zinc-blende BP (F-43m), (110) surface, 11.3 Å film by PBEsol → electron affinity 5.41 eV
Zn2Cd4Se3Te3 (Cm) by PBE → formation energy -0.53 eV/atom
WSSe (R3m), sheet, 3 layers by WC (remark: doubtful) → mean electron effective mass 0.65 m_e
chalcopyrite GaCuSe2, (110) face, thickness t = 8.0 Å by r²SCAN → electron affinity 4.08 eV; vs expt.: GaCuSe2 (I-42d): electron affinity 4 eV
NbMoSe2Te2 (P-6m2), Ta substituting for Mo, 1 in 4 by PBE (remark: doubtful: it includes the strain energy of another functional's geometry) → substitution energy -0.40 eV
β-Mg2Si, neutral Mg-site vacancy, supercell size: 24 atoms by r²SCAN → mean outward shift of the defect site's first shell of neighbours 0.050 Å, largest shift of a host atom 0.126 Å
AlGaO3 (P-1), Pb substituting for Al, 1 in 6 by PW91 → largest spin moment on one atom 0.190 μB
As2Se3 (R-3m) by PET-OMAD-S+D3(BJ) (machine-learned potential) → volume 21.2 Å³/atom; vs expt.: As2Se3 (P21/c): volume 25.93 Å³/atom (diffraction)
WTaSi4 (C2/m), Nb atom occupying a W lattice site, x_Nb = 16.7% by r²SCAN → lattice constant a 8.629 Å, lattice constant b 3.243 Å, lattice constant c 6.505 Å, mean distance from the doped site to its 10 nearest neighbours 2.659 Å, change in volume per atom 0.711 %
FeLaSr2O6 (R-3), K atom occupying a Sr lattice site, 1 of 6 replaced by WC (remark: doubtful: it includes the strain energy of another functional's geometry) → substitution energy 4.21 eV
rock-salt PbSe (Fm-3m), (001) surface, 9.3 Å film by PBE0@PBE → ionization energy 5.18 eV
Cu (Fm-3m), (311) surface, 10.7 Å film by LDA → density of states within about 0.2 eV of the Fermi level 0.290 states/eV per atom
Si, (001) face, hydrogen-terminated film, 10.9 Å thick by r²SCAN (remark: doubtful: it includes the strain energy of another functional's geometry) → surface energy relative to the bulk and H2 molecules 0.523 J/m²
MgSr2H6 (P-3m1), neutral H-site vacancy, supercell size: 27 atoms by PBE0@PBE → calculated widest gap near the Fermi level 1.901 eV, calculated gap between filled and empty levels 1.803 eV, largest spin moment on one atom 0.036 μB
GeSb2Se4 (R-3m) by r²SCAN+rVV10 → density of states within about 0.4 eV of the Fermi level 0.407 states/eV per atom
Al2ZnSe4 (I-4), neutral Zn-site vacancy, 35-atom supercell, elemental reference states by PET-OMat-S (machine-learned potential) → formation energy 3.23 eV
In3PAs2 (P3m1) by PBE → lattice constant a 4.321 Å, lattice constant c 10.59 Å
C (Fmmm), sheet, 4 layers by non-SCC DFTB+LJ (tight binding) (remark: doubtful: it includes the strain energy of another functional's geometry) → cleavage energy 0.62 J/m2
ordered In0.5Ga0.5Se (P3m1), Zn atom occupying a Ga lattice site (site 1 of 2), 1 of 8 replaced by PBE+D3(BJ) (remark: doubtful: the moment doesn't fit the electron count, so bands are partly filled on this k-mesh) → calculated gap between filled and empty levels 0.000 eV
CaO, (001) film, about 14 Å thick by HSE06 → calculated smallest direct gap 3.971 eV
Sb2Te3 (R-3m) by LDA → volume 30.9 Å³/atom; vs expt.: volume 31.97 Å³/atom (302 K, diffraction)
TaVO5 (Pnma), neutral H interstitial, 28-atom cell by PBEsol → net spin moment of the cell 1 μB, largest spin moment on one atom 0.360 μB
ordered FeSe0.5Te0.5 (Pmmn), (100) face, thickness t = 7.8 Å by vdW-DF-cx → density of states within about 0.2 eV of the Fermi level 1.230 states/eV per atom, spin polarisation near the Fermi level -35.26 %, largest spin moment on one atom 1.413 μB
ordered Hg0.5Zn0.5O (Cmmm) by SevenNet-l3i5 (machine-learned potential) → volume 16.0 Å³/atom
ordered W0.6Mo0.4 (C2/m), (001) face, thickness t = 10.0 Å by r²SCAN → surface energy 3.54 J/m2
WNbSi4 (Cmmm), (100) face, thickness t = 9.1 Å by r²SCAN → density of states within about 0.2 eV of the Fermi level 0.494 states/eV per atom
WMgSr2O6 (I4/m), (100) face, thickness t = 5.5 Å by LDA → surface energy 1.36 J/m2
ordered Ge0.5Si0.5O2 (C2/m), (100) face, thickness t = 4.4 Å by PBEsol+D3(BJ) → work function 6.23 eV
HfZr2N3 (P-3m1), neutral N vacancy (site 2 of 4), 36-atom cell, from the pure elements by PBE → formation energy 3.17 eV
ordered Cs1.5Rb2.5PbCl6 (R32) by PET-MAD-S 1.6+D3(BJ) (machine-learned potential) → volume 34.7 Å³/atom
BiSbSTe2 (R3m), sheet, 1 layer by PBE+D3 (remark: doubtful) → ionization energy 4.94 eV
hcp Pb (P6_3/mmc), (0001) face, thickness t = 14.9 Å by SCAN (remark: doubtful: it includes the strain energy of another functional's geometry) → surface energy 0.36 J/m2; vs expt.: Pb (fcc, Fm-3m): mean surface energy 0.56 J/m²